Simulation summary

Formula	Space group	Case	Method	Average volume per atom [Å^3/atom]	experimental value
ordered Mg₀.₂Zn₀.₈O	No. 12	-1% biaxial strain in the (001) plane	MACE-MPA-0+D3(BJ) (machine-learned potential)	9.7	-
copper indium telluride (CuInTe₂)	No. 160	+1.6% biaxial strain in the (0001) plane	PBEsol	30.0	unstrained CuInTe2 (I-42d): volume 29.33 Å³/atom (diffraction)
Ba₂ZrTiO₆	No. 123	-2% uniaxial strain along [001]	r2SCAN	13.7	-
W₂Sn₂S₅Se₃	No. 8	-	rev-vdW-DF2	22.7	-
ZnNi₂O₄	No. 74	-	PBE	10.2	-
Ge₂N₂O	No. 44	-	PET-MAD-S 1.6 (machine-learned potential)	13.8	Ge2N2O (Cmc21): volume 13.68 Å³/atom (diffraction)
CSi7	Pm	-	PET-OMat-S (machine-learned potential)	17.5	-
rocksalt tin(II) telluride	-	at 3 GPa	MACE-MPA-0 (machine-learned potential)	30.5	SnTe (Fm-3m) at ambient pressure: volume 31.55 Å³/atom (diffraction)
Co₄GaGe₃	No. 26	at 6 GPa	PBE	12.8	-
Mo3VTe8	P-6m2	-1.5% biaxial strain in the (0001) plane	rev-vdW-DF2	24.7	-
zincblende beryllium selenide	-	-3.6% uniaxial strain along [111]	PBE+D3(BJ)	16.3	-
zincblende gallium phosphide	No. 216	-	PET-OMat-S (machine-learned potential)	20.9	volume 20.24 Å³/atom (diffraction)